Simulation summary

WC run on TaVRu2 [P4/mmm] finished: electronic DOS in a window of about ±0.2 eV centered on the Fermi energy = 0.964 states/eV per atom, average band velocity magnitude at EF = 3.470 10⁵ m/s
DFT (PBE) run on Ni2Si [Pnma], (010) surface, 5.6 Å film (remark: doubtful: it includes the strain energy of another functional's geometry) finished: surface energy γ = 2.08 J m-2
r2SCAN meta-GGA run on HfTa3Se5O3 [Pmm2] (remark: doubtful: it includes the strain energy of another functional's geometry) finished: HfTa3O8–HfTa3Se8 mixing energy (Pmmm endmembers as reference) = 69.18 meV/atom
SevenNet-l3i5 (machine-learned potential) run on diamond cubic Si [Fd-3m] finished: bulk modulus K = 92 GPa; vs lab value: bulk modulus = 99 GPa (diamond)
DFT-LDA run on beta-magnesium chloride (remark: doubtful: it includes the strain energy of another functional's geometry) finished: ΔHf = -2.09 eV/atom; vs lab value: MgCl2 (R-3m): formation enthalpy = -641.7 kJ/mol (298 K, reviewed thermochemical data)
HSE06 hybrid DFT run on Mg2Zn3O5 [R3m], neutral O vacancy (site 4 of 5), 30-atom cell finished: calculated widest gap in the density of states around EF = 2.035 eV, calculated energy gap between occupied and unoccupied states = 2.035 eV; vs lab value: Zn0.6Mg0.4O (alloy, wurtzite, P63mc): optical gap = 4.35 eV (film, 298 K, approximate, excitonic absorption edge, barrier layers, optical transmittance)
SevenNet-0 (machine-learned potential) run on rock salt tin monophosphide [Fm-3m], neutral H_{i}, vs. pure elements, 32 atoms/cell finished: formation energy = 0.91 eV
MACE-MPA-0 (machine-learned potential) run on ScTaN2 [P6_3/mmc], P_{N}, 1/16 substitution finished: substitution energy E_sub = 3.58 eV